DFT results

We ran GGA-PBEsol on MgCdZn2Si2O8 (space group C2) and found that its calculated lowest direct bandgap is 2.634 eV. When cubic CsSnI3 (space group Pm-3m) is calculated with AM05, the volume is 48.3 Å³ per atom. Experimentally, CsSnI3 (Pnma) has a volume of 43.59 Å³/atom (300 K, diffraction). We ran MACE-MPA-0+D3(BJ) (machine-learned potential) on InGa5As6 (space group P3m1) (uniaxially strained by -2% along [0001]) and found that its energy relative to the unstrained structure is 4.058 meV atom⁻¹ and its uniaxial stress σ (positive in tension) is -2.741 GPa. We ran GGA-PBE on RbNiCl3 (space group P63/mmc) and found that its cell length a is 7.106 Å, its c-axis length is 5.970 Å, its mass density is 3.187 g/cm^3 and its nearest-neighbor distance averaged over all atoms is 2.641 Å. In experiments on RbNiCl3 (P63/mmc), a = 6.93, c = 5.89 Å (20 K, indexing of a neutron Laue pattern). We ran r²SCAN on Cd5Se4Te (space group C2/m) (0.5 GPa) and found that its cell length a is 13.55 Å, its cell parameter along the b axis is 4.057 Å, its c-axis length is 10.01 Å, its mass density is 6.981 g/cm^3, its nearest-neighbor distance averaged over all atoms is 2.794 Å and its average distance from the Cd site to its 6 nearest neighbors is 2.883 Å. When D022 TiAl3 (space group I4/mmm) is calculated with GGA-PBE (remark: doubtful: it includes the strain energy of another functional's geometry), the energy relative to the C2/m phase is -243.5 meV atom⁻¹. We ran GW (G0W0@PBE) on InTaO4 (space group Cmmm) and found that its calculated E_gap is 3.81 eV. We ran SevenNet-l3i5 (machine-learned potential) on Cr2Ga (space group I4/mmm) and found that its polycrystalline shear modulus in the Voigt-Reuss-Hill approximation is 38.80 GPa, its aggregate Young's modulus Y (VRH) is 107.8 GPa, its elastic stiffness coefficient c11 is 162.4 GPa, its elastic stiffness coefficient c12 is 140.3 GPa, its elastic stiffness coefficient c13 is 161.1 GPa and its elastic stiffness coefficient c33 is 327.8 GPa. We ran r2SCAN+rVV10 on Sn2Ge2SeTe3 (space group Pm) and found that its volume is 29.2 Å³ per atom. When MgGeAs2 (space group P3m1) is calculated with GGA-PBEsol, the volume is 25.1 Å³ per atom. When C11b MoGe2 (+1% equibiaxial strain in (001), other strain components zero) is calculated with GGA-PBE (remark: without LO-TO splitting), the top zone-centre optical mode is 244 1/cm. We ran PBE+D3(BJ) on InGa5Al2Se8 (space group P3m1) (-1.5% biaxial strain in the (0001) plane) and found that its volume is 24.6 Å³ per atom. We ran SevenNet-0 (machine-learned potential) on BaSrRu2O6 (space group Amm2) and found that its polycrystalline shear modulus in the Voigt-Reuss-Hill approximation is 54.75 GPa, its aggregate Young's modulus Y (VRH) is 144.8 GPa, its ν (Hill average) is 0.322, its longitudinal sound velocity v_l (polycrystalline) is 5.620 km s⁻¹, its shear sound speed (polycrystalline) is 2.879 km s⁻¹ and its θ_D^el is 406.8 K. We ran HSEsol on Sc2ZrGeO7 (space group Cmc21) and found that its calculated E_gap is 3.39 eV. When Ag2PtGa (space group F-43m) is calculated with vdW-DF-cx, the average DOS within approximately ±0.2 eV of the Fermi level is 0.343 states/eV per atom and the mean carrier speed at the Fermi energy is 10.12 10⁵ m/s. When NbW3Se4Te4 (space group Pm) is calculated with LDA (remark: doubtful), the average DOS within approximately ±0.4 eV of the Fermi level is 0.317 states/eV per atom. We ran PET-OMAD-S+D3(BJ) (machine-learned potential) on K2Na2OI2 (space group I4/mmm) ((001) biaxial strain, ε = +1.2%) and found that its volume is 28.6 Å³ per atom. When Hf2ZrGeO8 (space group P2/m) is calculated with r²SCAN, the shortest Zr–neighbor distance in the first coordination shell is 2.080 Å and the longest Zr–neighbour distance in the first coordination sphere is 2.119 Å. When Sr2FeP3 (space group P21/c) is calculated with GGA-PBE, the formation energy is -0.74 eV/atom. We ran GGA-PBEsol on WTiO4 (space group Imm2) and found that its cell length a is 3.998 Å, its cell parameter along the b axis is 6.548 Å, its c-axis length is 7.355 Å, its mass density is 5.101 g/cm^3, its nearest-neighbor distance averaged over all atoms is 1.872 Å and its shortest W–neighbor distance in the first coordination shell is 1.831 Å. When InAl5N6 (space group P3m1) (5 GPa) is calculated with GGA-PBEsol, the volume is 11.0 Å³ per atom. When Al3AsSb2 (space group P3m1) is calculated with SCAN (remark: doubtful: it includes the strain energy of another functional's geometry), the formation energy is -0.29 eV/atom. When Ru4GeSi3 (space group R3) is calculated with GGA-PBE (remark: without LO-TO splitting), the top zone-centre optical mode is 424 1/cm. When Ca2RuO4 (space group Cmce) (uniaxially strained by -0.75% along [010]) is calculated with GGA-PBEsol, the volume is 12.2 Å³ per atom. As measured, unstrained Ca2RuO4 (Pbca) has a volume of 12.69 Å³/atom (diffraction).